Calculations on hexagonal Pd₃Ni₃GeSi₂ [P6̄, #174] ((0001) plane strained biaxially by +1%) with DFT-PBEsol yield an average DOS within approximately ±0.2 eV of the Fermi level of 0.267 states/eV per atom. Calculations on Mo2SSe3 [P-3m1] with DFT (LDA) yield a calculated band gap of 0.34 eV. With DFT-PBEsol, we obtain for rhombohedral K₄CdP₂ [R3̄m, #166] (-1.6% strain applied along the [112̄0] axis) (remark: without LO-TO splitting) a highest Γ-point phonon frequency of 344 cm-1. In the lab, unstrained K4CdP2 (R-3m) shows a highest zone-centre phonon of 355 cm⁻¹ (powder, far-infrared absorption). With DFT-r2SCAN, we obtain for orthorhombic MgZnSi₄O₁₀ [Amm2, #38] (remark: without LO-TO splitting) a highest Γ-point phonon frequency of 920 cm-1. Calculations on Pb2HfZrO6 [R3m] with DFT-PBE (remark: doubtful: it includes the strain energy of another functional's geometry) yield a ΔHf of -2.54 eV atom⁻¹. Calculations on epsilon-InSe [P6̄m2, #187] ((0001) plane strained biaxially by +2%) with PBE+D3(BJ) yield a frequency of the lowest Γ-point optical mode (negative values denote imaginary frequencies) of 21.14 cm-1. Calculations on alpha-quartz SiO2 [P3221] (+3% uniaxial strain along [0001]) with DFT-PBE yield an energy relative to the unstrained structure of 2.836 meV/atom and a uniaxial stress (+ tensile, − compressive) of 2.583 GPa. With DFT-r2SCAN, we obtain for monoclinic HfRu₂NiSi₄ [Pm, #6] a volume of 14.3 Å³ per atom. With CHGNet 0.3.0 (machine-learned potential), we obtain for bcc In an elastic stiffness c11 of 32.12 GPa, an elastic stiffness c12 of 38.43 GPa and an elastic stiffness c44 of 2.22 GPa. With BLYP, we obtain for tetragonal Li₂PdI₆ [I4/mmm, #139] (remark: doubtful: the gap is so narrow that the bands may be crossed or inverted) a calculated band gap of 0.04 eV. With DFT-PBE, we obtain for a two-dimensional (2D) nanosheet of ordered W₀.₅Mo₀.₅Te₂ a reciprocal of the direction-averaged inverse hole effective mass of 0.519 m0. With EAM (force field), we obtain for cubic CoCu [Pm3̄m, #221] (remark: without LO-TO splitting) a highest Γ-point phonon frequency of 260 cm-1.